Simulation summary

## Ti6AgAu in No. 200
r2SCAN results
volume: 16.6 Å³ per atom

## CaB6 in No. 221
r2SCAN results
volume: 10.1 Å³ per atom
measured: volume 10.21 Å³/atom (diffraction)

## Al3Mo7N12 in No. 149
r2SCAN results
volume: 9.9 Å³ per atom

## Ti5N4 in No. 164
r2SCAN results
volume: 10.4 Å³ per atom

## Bi4AuTe3 in No. 166
r2SCAN+D4 results
volume: 32.8 Å³ per atom

## Y3Pd20Si6 in No. 225
r2SCAN results
volume: 15.7 Å³ per atom

## Mg2HgSn3I12 in No. 2
HSE06 results
volume: 42.8 Å³ per atom

## TiMnP in No. 62
r2SCAN results
volume: 12.9 Å³ per atom

## Mg3Ga8Al2Sn3P16 in No. 112
r2SCAN results
volume: 22.0 Å³ per atom

## La15Ni9O32 in No. 1
r2SCAN+U results
volume: 13.5 Å³ per atom

## Si2B7C2P7 in No. 156
r2SCAN+rVV10 results
volume: 11.3 Å³ per atom

## Ba3Sr2Sc4WO13 in No. 123
r2SCAN results
volume: 14.5 Å³ per atom